Simulation summary

compound  symmetry  system  experiment  functional  remark  result
B2 AlRu  Pm$\bar{3}$m, #221  -  -  LDA+SOC  -  average DOS within approximately ±0.2 eV of the Fermi level 0.745 states/eV per atom; mean Fermi velocity ⟨v$_{F}$⟩ 5.759 10⁵ m/s
BaSnGe$_{3}$O$_{9}$  P$\bar{6}$c2, #188  at p = 4 GPa  BaSnGe3O9 (P-6c2) at ambient pressure: volume = 15.04 Å³/atom (diffraction)  PET-MAD-S 1.6 (machine-learned potential)  -  average volume per atom 14.7 Å^3/atom
Sn3S5Se  P3m1  -  -  r2SCAN+rVV10  -  m$_{h}$* (harmonic average over directions) 0.555 mₑ
Ni2Fe2N  P4/mmm  -  -  SevenNet-0 (machine-learned potential)  -  average volume per atom 10.9 Å^3/atom
trigermanium tetranitride  Fd$\bar{3}$m, #227  in the unit cell of Si$_{3}$N$_{4}$  -  GLLB-SC  -  theoretical lowest direct bandgap 4.849 eV
ordered InP$_{0.5}$As$_{0.5}$  P$\bar{4}$m2, #115  -  -  GFN1-xTB (tight binding)  -  lowest zone-center optical phonon frequency (negative if imaginary) 33.28 cm^-1
VMo2S6  -  sheet, on the lattice of VSn2S6  -  GGA-PBEsol  -  average DOS within approximately ±0.2 eV of the Fermi level 0.631 states/eV per atom; spin polarization near E$_{F}$ 34.12 %; largest local magnetic moment (spin contribution) 1.127 μB
L12 Cu$_{3}$Ag  Pm$\bar{3}$m, #221  -  -  TPSS  -  average volume per atom 12.9 Å^3/atom
tantalum(IV) carbide  F$\bar{4}$3m, #216  -  TaC (Fm-3m): volume = 11.04 Å³/atom (diffraction)  GGA-PBEsol  -  average volume per atom 13.8 Å^3/atom
zirconium disulphide  -  free-standing 2D crystal, in the unit cell of SnS$_{2}$  -  GGA-PBEsol  -  theoretical lowest direct bandgap 1.622 eV
Pb6HgZnSe8  P2/m  +2.4% biaxial strain in the (001) plane  -  GGA-PBE  doubtful  m$_{h}$* (harmonic average over directions) 0.361 mₑ
Sr2HfRuO6  I4/m  +2.4% uniaxial strain along [100]  -  SCAN  -  average DOS within approximately ±0.2 eV of the Fermi level 0.679 states/eV per atom; largest local magnetic moment (spin contribution) 0.000 μB